* Mo2Ru (P-3m1): r²SCAN+rVV10 mean atomic volume 14.9 Å³/atom
* Br5Li2Ni (Cm, monoclinic): PET-OMat-S (machine-learned potential) mean atomic volume 26.6 Å³/atom
* C2CuN2Se2 (C2/m): LDA mean atomic volume 16.5 Å³/atom
* GaO3Sc (R3m, rhombohedral): LAK mean atomic volume 11.9 Å³/atom
* MgO6SrVZr (F-43m, cubic): PET-OMat-S (machine-learned potential) mean atomic volume 12.8 Å³/atom
* BrGeH3 (Cmc21, orthorhombic): LDA mean atomic volume 14.9 Å³/atom
* AgBa2Pd2 (C2/c, monoclinic): HSE06 mean atomic volume 27.4 Å³/atom
* AuBi8Rh2Zn (I4/mmm, tetragonal): PBEsol mean atomic volume 26.0 Å³/atom
* Na3Se4Ta (I-42m, tetragonal): r2SCAN mean atomic volume 32.0 Å³/atom
* CoInRh2 (I4/mmm, tetragonal): PBEsol mean atomic volume 14.3 Å³/atom
* Nb8Cu (I4/mmm): PBEsol mean atomic volume 16.9 Å³/atom
* Ag2V (Immm, orthorhombic): BEEF-vdW (remark: not the ground state; doubtful) mean atomic volume 16.6 Å³/atom
* Cd2CoNPt (P4/mmm, tetragonal): r2SCAN mean atomic volume 15.1 Å³/atom
* Co3Zn4 (R-3m, rhombohedral): SevenNet-l3i5 (machine-learned potential) (remark: doubtful: the cells may differ in a second way, such as a distortion that only some of them made, so their differences needn't come from the stated change) mean atomic volume 12.7 Å³/atom
* Ag2S3SeSnSr (P1, triclinic), uniaxially strained by +1.5% along [010]: r2SCAN mean atomic volume 25.0 Å³/atom
* BaSrZrMnO6 (F-43m), spins parallel: r2SCAN mean atomic volume 12.8 Å³/atom
* Na3Te4V (R3m, rhombohedral): HSE06 mean atomic volume 30.9 Å³/atom
* Li2O8TaTi3 (P4332, cubic): PET-OMat-S (machine-learned potential) mean atomic volume 11.1 Å³/atom
* GaSn (P-6m2, hexagonal): MS-PBEl mean atomic volume 22.5 Å³/atom
* PtSi4 (Ccce), at 7.5 GPa: PET-OMAD-S (machine-learned potential) mean atomic volume 14.4 Å³/atom
* Pb3SnTi2O9 (P4/mmm), at 1.5 GPa: r2SCAN mean atomic volume 12.6 Å³/atom
* NaO4Ti2 (Fd-3m, cubic): WC mean atomic volume 11.5 Å³/atom; vs measured: NaO4Ti2 (Pnma): volume 10.51 Å³/atom (diffraction)
* Ir2Ni6PdRu3 (Pmm2, orthorhombic): HSE06 mean atomic volume 12.2 Å³/atom
* fluorite-type Al2Pt: SCAN mean atomic volume 16.8 Å³/atom; vs measured: volume 17.20 Å³/atom (diffraction)